DFT results

MgCdSSe (R3m)
functional: DD-RSH-CAM
calculated band gap: 2.82 eV

Pb<sub>2</sub>Nb<sub>2</sub>O<sub>7</sub> (C2/m)
functional: DFT-LDA
calculated band gap: 2.68 eV

BaSr2Mg6N6 (P-31m)
functional: rVV10
calculated band gap: 1.61 eV

Ti2WCu (Fm-3m)
functional: HSE06 hybrid DFT
calculated band gap: 0.00 eV

Ge4SSeTe2 (#160), under an applied pressure of 3 GPa
functional: TASK
calculated band gap: 0.40 eV

LiCu<sub>2</sub>BiS<sub>4</sub> (I-42m), +1.5% (001) biaxial strain
functional: HSE06 hybrid DFT
remark: doubtful
calculated band gap: 0.26 eV

CsMg<sub>2</sub>Cd<sub>2</sub>P<sub>3</sub> (R-3m)
functional: r2SCAN0
calculated band gap: 2.16 eV

AuLi (P2<sub>1</sub>3), with the lattice vectors of AuZn
functional: HSE12
calculated band gap: 0.00 eV

ScTaC2 (R-3m), on the lattice of YTaC2
functional: DFT (PBEsol)
calculated band gap: 0.00 eV

Ba<sub>2</sub>AgAuSb<sub>2</sub> (Pc), uniaxial strain ∥ [100]: +0.5%
functional: r2SCAN+SOC
remark: doubtful: the gap is so narrow that the bands may be crossed or inverted
calculated band gap: 0.02 eV

Al<sub>4</sub>PAsSb<sub>2</sub> (Amm2), with the lattice vectors of Ga<sub>4</sub>PAsSb<sub>2</sub>
functional: DFT-LDA
calculated band gap: 0.61 eV

Hf<sub>5</sub>GaN<sub>4</sub> (I4/m), at 6 gigapascals
functional: HSE06 hybrid DFT
calculated band gap: 0.00 eV

boron nitride (BN) (P-6m2), at 3 gigapascals
functional: HSE06 hybrid DFT
calculated band gap: 5.61 eV
experiment: BN (P-6m2) at ambient pressure: optical gap 6.04 eV (deep-UV cryogenic micro-photoluminescence of the exciton)

NiMn (Pmmn)
functional: HISS
calculated band gap: 0.00 eV
experiment: NiMn (L1_0, P4/mmm): band gap 0 eV (a metal, no gap)

Zr<sub>2</sub>Mo<sub>3</sub>Ir (R-3m)
functional: HSE06 hybrid DFT
calculated band gap: 0.00 eV

TiRuRhGe (F-43m)
functional: HSE12
calculated band gap: 0.00 eV

Sn<sub>2</sub>Si<sub>2</sub>CGe<sub>3</sub> (Amm2), uniaxial strain ∥ [001]: -1.5%
functional: HSE06 hybrid DFT
calculated band gap: 0.00 eV

MgAg<sub>2</sub>Al<sub>2</sub> (C2/m), +3.6% (001) biaxial strain
functional: HSE06 hybrid DFT
calculated band gap: 0.00 eV

B3 beryllium telluride, +2.4% (110) biaxial strain
functional: r2SCAN+D3(BJ)
calculated band gap: 2.21 eV
experiment: unstrained BeTe (zincblende, F-43m): band gap 2.7 eV

ordered Mo<sub>0.5</sub>W<sub>0.5</sub>Se<sub>3</sub> (P4/n)
functional: HSE06 hybrid DFT
calculated band gap: 1.32 eV

sodium oxide (Na<sub>2</sub>O) (P4<sub>2</sub>/mnm)
functional: PBEsol+D3(BJ)
calculated band gap: 1.09 eV

TaV<sub>2</sub>SiC<sub>4</sub> (P3m1), -1% (10-10) biaxial strain
functional: HISS
calculated band gap: 0.00 eV

Al3InAs4 (P-43m), at 3 GPa
functional: HSE06 hybrid DFT
calculated band gap: 2.17 eV

ordered Mg<sub>0.5</sub>Zn<sub>0.5</sub>Se (P-4m2), 2:2 superlattice
functional: RS-DDH
calculated band gap: 3.10 eV

Mg<sub>6</sub>GeO<sub>8</sub> (Fm-3m)
functional: v2-sregTM
calculated band gap: 4.63 eV

Mg<sub>5</sub>CdTeS<sub>2</sub>Se<sub>3</sub> (Pmm2)
functional: WC
calculated band gap: 0.28 eV

Ca<sub>3</sub>La<sub>3</sub>As<sub>2</sub>PS<sub>3</sub> (Cm)
functional: DFT-LDA
calculated band gap: 0.42 eV

CoNiCuAl<sub>2</sub> (P3m1), +4.5% shear deformation between [0001] and [1-100]
functional: HSE06 hybrid DFT
calculated band gap: 0.00 eV

ScInS<sub>2</sub> (R3m)
functional: HSE06 hybrid DFT
calculated band gap: 0.88 eV

SrLa<sub>2</sub>Hg<sub>3</sub> (P4/mmm)
functional: r2SCAN+SOC
calculated band gap: 0.00 eV

Cu<sub>2</sub>TlAlS<sub>4</sub> (I-42m)
functional: PBE0
calculated band gap: 1.66 eV

GaAlS<sub>2</sub>Se (Cm), uniaxial strain ∥ [010]: +2.4%
functional: GW (G0W0@HSE06)
calculated band gap: 3.57 eV